First-principles data

Q: What does PBEsol give for CdHgOSe(100) (Pca2₁) (d_slab = 16.7 Å)?
A: The electron affinity is 5.22 eV.

Task: estimate the r2SCAN result for C54 titanium disilicide(110) (Fddd) (d_slab = 6.2 Å).
Answer: density of states within about 0.2 eV of the Fermi level 0.433 states/eV per atom

Task: estimate the PET-MAD-S 1.6 (machine-learned potential) result for In₆NSb₂PAs₂ (Cm).
Answer: shear modulus (Hill average) 22.89 GPa, Young's modulus (Hill average) 60.56 GPa, highest zone-centre vibration of the computed cell 463.9 cm⁻¹, energy of mixing from In6NP3As2 and In6NSb3As2 in the Cm structure 8.053 meV/atom, Poisson's ratio (Hill average) 0.323 and Vickers hardness (empirical estimate) 3.456 GPa

Task: estimate the TM result for Sn at the Mg position (SnMg) in Mg₄Pd₃In (P4/mmm) (1 out of 16) (remark: doubtful: it includes the strain energy of another functional's geometry).
Answer: substitution energy -0.08 eV

Task: estimate the HSE03 result for Sn₂NiF₆(101̄0) (P3̄) (d_slab = 20.3 Å).
Answer: ionization potential 6.93 eV

Q: What does PBEsol give for ZrPd₃(100) (I4/mmm) (d_slab = 4.0 Å)?
A: The surface energy is 2.15 J/m2.

Q: What does r2SCAN+D3(BJ)-ATM give for Ti substituting for Sb in a sheet of Cu2Sb2S5 (1 in 8) (remark: doubtful: the cells may differ in a second way, such as a distortion that only some of them made, so their differences needn't come from the stated change)?
A: The density of states within about 0.4 eV of the Fermi level is 0.491 states/eV per atom.

Task: estimate the r2SCAN result for a neutral Pt vacancy defect (VPt) in ordered PtGe₀.₅Sn₀.₅ (Pmmn) (32-atom host supercell).
Answer: density of states within about 0.4 eV of the Fermi level 0.369 states/eV per atom

Q: What does HSE06 give for the (001) surface of CrAl2 (I41/amd) (5.8 Å film) (remark: doubtful: it includes the strain energy of another functional's geometry)?
A: The surface energy is 1.26 J/m2.

Q: What does r2SCAN give for MnFe3Al2B4 (Cm)?
A: The formation energy is -0.32 eV/atom.

Task: estimate the PBEsol result for Cu at the Hf position (CuHf) in hafnium silicate (I4₁/amd) (1 out of 8) (remark: doubtful: the moment doesn't fit the electron count, so bands are partly filled on this k-mesh).
Answer: net spin moment of the cell 2.895 μB and largest spin moment on one atom 0.938 μB

Q: What does MACE-MPA-0 (machine-learned potential) give for CoCrP2 (Pmc21)?
A: The shear modulus (Hill average) is 94.30 GPa, the Young's modulus (Hill average) is 237.2 GPa, the Poisson's ratio (Hill average) is 0.258, the longitudinal speed of sound in a polycrystal is 6.912 km/s, the transverse speed of sound in a polycrystal is 3.947 km/s and the elastic Debye temperature is 572.7 K.

Task: estimate the HISS result for the (100) surface of B3N2P (I-4m2) (5.5 Å film).
Answer: computed smallest direct gap 2.880 eV

Task: estimate the r2SCAN result for Cd substituting for Re in ReSTe (F-43m) (1 in 16).
Answer: lattice constant a 10.24 Å, mean distance from the doped site to its 3 nearest neighbours 2.639 Å and change in volume per atom 2.960 %

Q: What does r2SCAN+D4 give for a neutral I vacancy defect (VI) in a sheet of cadmium iodide (36-atom host supercell)?
A: The work function is 3.68 eV.

Task: estimate the PBEsol result for Fe₂Ru₄MgGa (P4/mmm).
Answer: density of states within about 0.4 eV of the Fermi level 0.851 states/eV per atom, spin polarisation near the Fermi level 31.74 % and largest spin moment on one atom 2.569 μB

Task: estimate the PET-OMat-S (machine-learned potential) result for In at the Mg position (InMg) (site 1 of 2) in ordered Mg₀.₂₅Cd₀.₅Zn₀.₂₅O (Cm) (1 out of 4).
Answer: substitution energy 2.49 eV

Q: What does sX-LDA give for hexagonal lanthanum bromide(0001) (P6₃/m) (d_slab = 11.1 Å)?
A: The computed smallest direct gap is 4.185 eV.
Experiment gives bulk LaBr3 (P63/m) an optical gap of 5.4 eV (10 K, synchrotron luminescence excitation spectra).

Task: estimate the HSE06 result for the (110) surface of BaYAgSe3 (Cmcm) (4.0 Å film).
Answer: ionization potential 5.06 eV

Task: estimate the HISS+SOC result for Na₄UO₅(001) (I4/m) (d_slab = 9.2 Å).
Answer: computed band gap 4.29 eV

Q: What does r2SCAN give for Sr₂PtSn₆(0001) (P3̄m1) (d_slab = 6.0 Å)?
A: The work function is 3.48 eV.

Task: estimate the r2SCAN result for P at the S position (PS) (next to 1 Mn and 2 Ni) in a sheet of MnNiS₄ (1 out of 24).
Answer: computed gap between filled and empty levels 0.085 eV

Task: estimate the r2SCAN+SOC result for Rh3Cu (P-6m2).
Answer: density of states within about 0.2 eV of the Fermi level 1.417 states/eV per atom and mean Fermi velocity 3.205 10⁵ m/s

Task: estimate the r2SCAN result for RhCu₅(101̄0) (R32) (d_slab = 3.8 Å).
Answer: surface energy 1.96 J/m2

Q: What does HSE06 give for B at the P position (BP) in tantalum phosphide (I4₁md) (1 out of 18)?
A: The computed gap between filled and empty levels is 0.000 eV.

Q: What does HSEsol+SOC give for CaY₂Cu (P4/mmm)?
A: The density of states within about 0.2 eV of the Fermi level is 0.637 states/eV per atom and the mean Fermi velocity is 3.720 10⁵ m/s.

Task: estimate the HSE06 result for ordered PbS₀.₂₅Se₀.₅Te₀.₂₅ (R3m).
Answer: lattice constant a 4.387 Å, lattice constant c 43.00 Å, density 7.970 g/cm³, mean distance to the nearest neighbour 3.074 Å and shortest distance between two atoms 3.015 Å

Task: estimate the r2SCAN result for As at the P position (AsP) in NaHgPO₄ (Cmcm) (1 out of 4) (remark: doubtful).
Answer: substitution energy 4.02 eV

Task: estimate the HSE06 result for MnFe₃Ni₂(110) (P4mm) (d_slab = 4.0 Å).
Answer: computed band gap 0.00 eV

Task: estimate the PBEsol result for Pd₂Au₂Ag₃(110) (C2/m) (d_slab = 7.3 Å).
Answer: work function 4.99 eV

Q: What does r2SCAN give for AgCu (Cmmm)?
A: The volume is 14.4 Å³/atom.

Task: estimate the SevenNet-l3i5 (machine-learned potential) result for I at the Se position (ISe) (site 4 of 4) in yttrium fluoroselenide (P2₁/m) (1 out of 16).
Answer: substitution energy 0.46 eV